Computed values

cubic NaBaIn3P4 [P-43m] by PBE+D4 (remark: doubtful) -> polycrystalline longitudinal elastic wave velocity v_l 3.472 km s⁻¹, polycrystalline transverse sound velocity 0.927 km s⁻¹, Debye temperature from elastic constants 102.3 K
cubic GaAlSb2 [F-43m] by PET-OMAD-S (machine-learned potential) -> polycrystalline longitudinal elastic wave velocity v_l 4.161 km s⁻¹, polycrystalline transverse sound velocity 2.377 km s⁻¹, Debye temperature from elastic constants 256.5 K
CuAu-type InGaAs2 by PBEsol (remark: doubtful: the k-mesh, or the interpolation on it, may be too coarse) -> polycrystalline longitudinal elastic wave velocity v_l 4.403 km s⁻¹, polycrystalline transverse sound velocity 2.345 km s⁻¹, Debye temperature from elastic constants 265.4 K
rock-salt scandium arsenide by PET-OMAD-S (machine-learned potential) -> polycrystalline longitudinal elastic wave velocity v_l 5.598 km s⁻¹, polycrystalline transverse sound velocity 3.196 km s⁻¹, Debye temperature from elastic constants 390.7 K
full-Heusler Co2FeSi by PET-OMat-S (machine-learned potential) -> polycrystalline longitudinal elastic wave velocity v_l 6.016 km s⁻¹, polycrystalline transverse sound velocity 2.956 km s⁻¹, Debye temperature from elastic constants 443.2 K
cubic Cs2PbF6 [Fm-3m], constrained to the Cs2GeF6 lattice by PET-MAD-S 1.6 (machine-learned potential) -> polycrystalline longitudinal elastic wave velocity v_l 2.838 km s⁻¹, polycrystalline transverse sound velocity 1.692 km s⁻¹, Debye temperature from elastic constants 205.1 K
tetragonal NiPd [P4/nmm] by PBEsol -> polycrystalline longitudinal elastic wave velocity v_l 5.367 km s⁻¹, polycrystalline transverse sound velocity 2.676 km s⁻¹, Debye temperature from elastic constants 384.5 K
NbMo [Pm-3m] by PET-MAD-S 1.6 (machine-learned potential) -> polycrystalline longitudinal elastic wave velocity v_l 4.994 km s⁻¹, polycrystalline transverse sound velocity 2.558 km s⁻¹, Debye temperature from elastic constants 332.7 K; vs lab value: Nb0.5Mo0.5 (alloy, bcc, Im-3m): Debye temperature 380 K (calorimetric)
orthorhombic Ga2AlPAs2 [Imm2] by PBEsol -> polycrystalline longitudinal elastic wave velocity v_l 5.527 km s⁻¹, polycrystalline transverse sound velocity 3.176 km s⁻¹, Debye temperature from elastic constants 375.4 K
cubic Zn4TeSe3 [P-43m] by Stillinger-Weber (force field) -> polycrystalline longitudinal elastic wave velocity v_l 4.658 km s⁻¹, polycrystalline transverse sound velocity 2.479 km s⁻¹, Debye temperature from elastic constants 284.7 K
CsCl-type BeCo by PBE -> polycrystalline longitudinal elastic wave velocity v_l 7.424 km s⁻¹, polycrystalline transverse sound velocity 4.293 km s⁻¹, Debye temperature from elastic constants 689.8 K
cubic Ba4TeSe3 [Pm-3m] by MACE-MPA-0 (machine-learned potential) -> polycrystalline longitudinal elastic wave velocity v_l 3.619 km s⁻¹, polycrystalline transverse sound velocity 2.091 km s⁻¹, Debye temperature from elastic constants 203.8 K
MgCdGa4O8 [F-43m] by SevenNet-0+D3(BJ) (machine-learned potential) -> polycrystalline longitudinal elastic wave velocity v_l 6.510 km s⁻¹, polycrystalline transverse sound velocity 3.114 km s⁻¹, Debye temperature from elastic constants 466.1 K
cubic GaRu3C [Pm-3m], constrained to the ZrRu3C lattice by PET-OMat-S (machine-learned potential) -> polycrystalline longitudinal elastic wave velocity v_l 6.029 km s⁻¹, polycrystalline transverse sound velocity 3.437 km s⁻¹, Debye temperature from elastic constants 475.4 K
monoclinic InGaAlAs3 [Cm], Cm-type order, 57% pairs of dissimilar atoms by PET-OMAD-S (machine-learned potential) -> polycrystalline longitudinal elastic wave velocity v_l 4.525 km s⁻¹, polycrystalline transverse sound velocity 2.483 km s⁻¹, Debye temperature from elastic constants 283.8 K
orthorhombic Ta2CuAl [Pmmm] by PBE -> polycrystalline longitudinal elastic wave velocity v_l 4.670 km s⁻¹, polycrystalline transverse sound velocity 2.396 km s⁻¹, Debye temperature from elastic constants 317.1 K
cubic ZnIn2S4 (zinc indium sulfide) [Fd-3m], constrained to the NiIn2S4 lattice by PET-OMat-S (machine-learned potential) -> polycrystalline longitudinal elastic wave velocity v_l 5.111 km s⁻¹, polycrystalline transverse sound velocity 2.518 km s⁻¹, Debye temperature from elastic constants 305.5 K
CuAu-I-type PtMn by PBEsol (remark: not the ground state) -> polycrystalline longitudinal elastic wave velocity v_l 4.393 km s⁻¹, polycrystalline transverse sound velocity 2.312 km s⁻¹, Debye temperature from elastic constants 316.4 K
PaN [P63mc] by PBEsol -> polycrystalline longitudinal elastic wave velocity v_l 4.170 km s⁻¹, polycrystalline transverse sound velocity 1.935 km s⁻¹, Debye temperature from elastic constants 248.5 K
ZnTe (zinc telluride) by PET-OMAD-S (machine-learned potential) -> polycrystalline longitudinal elastic wave velocity v_l 3.745 km s⁻¹, polycrystalline transverse sound velocity 2.022 km s⁻¹, Debye temperature from elastic constants 221.2 K; vs lab value: longitudinal speed of sound 3.8 km/s (298 K), Debye temperature 225 K (cubic, single crystal)
B2 lanthanum monotelluride by PBEsol -> polycrystalline longitudinal elastic wave velocity v_l 3.841 km s⁻¹, polycrystalline transverse sound velocity 2.144 km s⁻¹, Debye temperature from elastic constants 231.2 K; vs lab value: LaTe (NaCl type, Fm-3m): Debye temperature 175 K (calorimetric, from specific heat at helium temperatures)
AlSb (aluminum antimonide), constrained to the GaSb lattice by MACE-MPA-0+D3(BJ) (machine-learned potential) -> polycrystalline longitudinal elastic wave velocity v_l 4.784 km s⁻¹, polycrystalline transverse sound velocity 2.434 km s⁻¹, Debye temperature from elastic constants 265.2 K; vs lab value: unstrained AlSb (F-43m): longitudinal speed of sound 4.91 km/s, transverse speed of sound 2.84 km/s, Debye temperature 292 K (referred to 0 K)
B20 cobalt monosilicide by PBEsol -> polycrystalline longitudinal elastic wave velocity v_l 7.759 km s⁻¹, polycrystalline transverse sound velocity 4.325 km s⁻¹, Debye temperature from elastic constants 653.6 K; vs lab value: Debye temperature 625 K (single crystal, from elastic constants, from measured low-temperature elastic constants)
elpasolite CLLC by PET-MAD-S 1.6 (machine-learned potential) -> polycrystalline longitudinal elastic wave velocity v_l 3.252 km s⁻¹, polycrystalline transverse sound velocity 1.808 km s⁻¹, Debye temperature from elastic constants 191.4 K